Computed values

r2SCAN+rVV10 run on V2PdAgS4 (P-3m1), (11-20) surface plane, film 7.8 angstroms in thickness finished: calculated electronic band gap = 0.0 eV
rMS-RPBEl run on Sc5Ti3N8 (R-3m), Ta on the Sc site (Ta_Sc) (site 3 of 3), 1-in-10 replacement (remark: doubtful: it includes the strain energy of another functional's geometry) finished: substitution energy = 1.9 eV
vdW-DF run on CdZnSiO4 (P2/m) (remark: doubtful: it includes the strain energy of another functional's geometry) finished: ΔEf = -1.8 eV/atom
DFT (r2SCAN) run on Ca2NiAgC (P4/mmm), N on the C site (N_C), 1-in-6 replacement finished: density of states within about 0.4 eV of the Fermi energy = 0.380 states/eV per atom
DFT-PBEsol run on CdInGaSiAs4 (I-4) finished: bulk modulus K = 64 GPa
hybrid DFT (HSE06) run on SnGeO3 (P21/c), Al on the Ge site (Al_Ge), 1-in-8 replacement (remark: doubtful) finished: total spin magnetic moment of the cell = 1 μB
HSE12s run on TaTcIrAl (F-43m) (remark: doubtful) finished: calculated electronic band gap = 0.3 eV
BEEF-vdW run on CaMg2P2O8 (P-3), (10-11) surface plane, film 11.5 angstroms in thickness finished: VBM depth below vacuum = 6.9 eV
DFT (r2SCAN) run on scheelite-type ScVO4 (I41/a), Pb substituting for V, 25% Pb finished: lattice parameter along the a axis = 4.968 angstrom, c-axis length = 10.63 angstrom, average distance from the dopant site to its 4 nearest neighbors = 2.057 angstrom, change in cell volume per atom = 4.939 %
hybrid DFT (HSE06) run on TiV2 (I4/mmm) finished: density of states within about 0.2 eV of the Fermi energy = 0.993 states/eV per atom, average electron speed at the Fermi level = 3.663 10⁵ m/s
DFT-PBEsol run on Hf2Zr4TiN7 (Cm) finished: density of states within about 0.4 eV of the Fermi energy = 0.335 states/eV per atom
hybrid DFT (HSE06) run on ordered TaW0.5Mo0.5C2 (P3m1), (11-20) surface plane, film 4.4 angstroms in thickness finished: density of states within about 0.2 eV of the Fermi energy = 0.288 states/eV per atom
DFT (r2SCAN) run on InGaAl4As6 (P3m1), neutral Al-on-As antisite (Al_As) (site 2 of 6), 48-atom supercell (remark: doubtful) finished: calculated widest band gap in the vicinity of the Fermi level = 0.330 eV
DFT-PBEsol run on CsPbSb (Cmc21) finished: volume = 42 Å^3/atom
WC run on Mg3PdGa2Al3 (P31m), neutral Al vacancy (V_Al), 27-atom supercell finished: density of states within about 0.4 eV of the Fermi energy = 0.374 states/eV per atom
DFT-PBEsol run on HfGeO4 (P21/c) finished: volume = 11 Å^3/atom; vs measured: HfGeO4 (I41/a): volume = 10.34 Å³/atom (diffraction)
DFT (r2SCAN) run on Ti3PtSe6 (R-3), neutral Ti vacancy (V_Ti) (site 2 of 2), 30-atom supercell finished: mean outward relaxation of the nearest neighbours around the defect = -0.030 angstrom, displacement d_max of the most displaced host atom = 0.210 angstrom
PBEsol+DMFT run on SrRuNiO6 (P312), Mn on the Ru site (Mn_Ru), doped with 12.5% manganese finished: largest persistent d-electron local moment in the paramagnet = 2.694 μB, max. instantaneous d moment = 2.969 μB
r2SCAN+D3(BJ)-ATM run on ordered In0.625Ga0.375Te0.5Se0.5 (Cm), ultrathin sheet, 2L (remark: doubtful) finished: VBM depth below vacuum = 5.3 eV
DFT (r2SCAN) run on dinickel germanide (Ni2Ge) (P63/mmc), Fe on the Ge site (Fe_Ge), 1-in-12 replacement finished: density of states within about 0.4 eV of the Fermi energy = 0.567 states/eV per atom, near-EF spin polarization = -10.23 %, total spin magnetic moment of the cell = 5.407 μB, highest spin magnetic moment among all atomic sites = 3.327 μB
DFT-PBEsol run on NbRh2Al (P4/mmm) finished: calculated electronic band gap = 0.0 eV
PET-OMat-S (machine-learned potential) run on Au6In2Sn (C2/m), neutral In-on-Au antisite (In_Au) (next to 5 Au, 4 In and 1 Sn), 27-site supercell, all Δμ = 0 relative to the elemental phases finished: formation enthalpy = 0.1 eV
optB88-vdW run on NbCrN (P4/nmm), B on the N site (B_N), 1-in-8 replacement finished: density of states within about 0.4 eV of the Fermi energy = 0.419 states/eV per atom
hybrid DFT (HSE06) run on Y2Cu2Ga (Immm), (100) surface plane, film 4.1 angstroms in thickness (remark: doubtful) finished: electron work function = 3.1 eV